First-principles data

orthorhombic LaYO3 [Pnma] / an optimally tuned hybrid with spin-orbit coupling / computed band-gap energy 7.0 eV
Sc2SnTe4 [C2/m] / r²SCAN+rVV10 / computed band-gap energy 0.1 eV
Zr7As4 [C2/m] / DFT (r2SCAN) / bulk modulus 133 GPa
chalcopyrite MgSiAs2 / DD-r²SCANH with spin-orbit coupling / computed band-gap energy 2.0 eV [experimental value: optical gap = 1.83 eV (at an unstated temperature)]
HoFeI [R-3m], (0001)-oriented surface / RPBE / E_ads(H) from RPBE -0.30 eV / ΔE_CO* (RPBE) -0.01 eV / RPBE adsorption energy of H relative to that of CO -0.29 eV
Ti6C5F [C2/m] / DFT (r2SCAN) / theoretical density 4.87 g/cm3 / cohesive energy Ec 6.86 eV per atom / DOS at the Fermi level 0.323 per eV per atom
Ca3AlAs3 [Pnma], (101)-oriented surface / r²SCAN+rVV10 / surface energy per unit area 0.8 J m⁻²
CaZr(AsO4)2 [I-4m2] / B3LYP / E_form -2.3 eV per atom